Calculated properties

## Tl2Te3(11-1) slab (space group C2/c, #15)
r2SCAN meta-GGA results
surface energy: 0.17 J/m2

## TiV2O6 (space group Cm, #8)
HSE06 hybrid DFT results
formation energy: -2.71 eV/atom

## CrB-type ZrSi, dilute Ta dopant
r2SCAN meta-GGA results
heat of solution of Ta: -0.71 eV
heat of solution of Ta at saturation: 0.59 eV
change of volume by one atom of Ta: -6.1 Å³

## Ag2CdZn(102) slab (space group P4/mmm, #123)
r2SCAN meta-GGA results
work function: 4.55 eV

## wollastonite-type CaGeO3
r2SCAN meta-GGA results
shear modulus: 41 GPa
Young's modulus: 107 GPa
experiment: CaGeO3 (Pnma): shear modulus = 109.5 GPa (ultrasonic interferometry with synchrotron X-rays)

## ScTa2S6 (space group P-31m, #162)
r2SCAN+rVV10 results
exfoliation energy: 21.8 meV/Å²
exfoliation energy without the dispersion term: 4.97 meV/Å²

## Hf3NiSi3(113) slab (space group C2/m, #12), non-spin-polarized
r2SCAN meta-GGA results
work function: 4.42 eV

## diamond cubic Si (space group Fd-3m), (110) surface
r2SCAN+rVV10 results
surface energy: 1.86 J/m2
experiment: surface energy = 1.81 J/m² (single crystal, (110) face, double cantilever beam)

## A15 Nb3Sn (space group Pm-3n), (100) surface
r2SCAN+rVV10 results
surface energy: 2.33 J/m2

## ZrTa3C4 (space group C2/m, #12)
r2SCAN meta-GGA results
volume: 11.5 Å³/atom

## Mg2CdO3 (space group P-3m1, #164)
HSE06 hybrid DFT results
calculated least direct gap: 3.83 eV

## PbS2 (space group I4/mcm, #140), interstitial Zn atom
the study of a defect (r2SCAN, against HSE06's band edges) results
defect's formation energy in mid-gap, under the growth that favours it: 2.40 eV
interstitial's formation energy in mid-gap, from its element: 0.44 eV